We ran r2SCAN+D3 on antipolar orthorhombic zirconium dioxide and found that its Raman scattering efficiency of the strongest peak above 50 cm⁻¹ is 124.9 10⁻⁹ per cm and steradian, its total Raman efficiency S_tot for shifts above 50 cm⁻¹ without LO lines is 929.2 10⁻⁹ per cm and steradian, its area of the dominant Raman line normalised to that of the whole spectrum is 13 % and its highest Γ-point phonon frequency without LO–TO splitting is 793 cm^-1. In the lab, ZrO2 (monoclinic, P21/c) shows a highest zone-centre phonon of 753 cm⁻¹ (powder, Raman spectroscopy).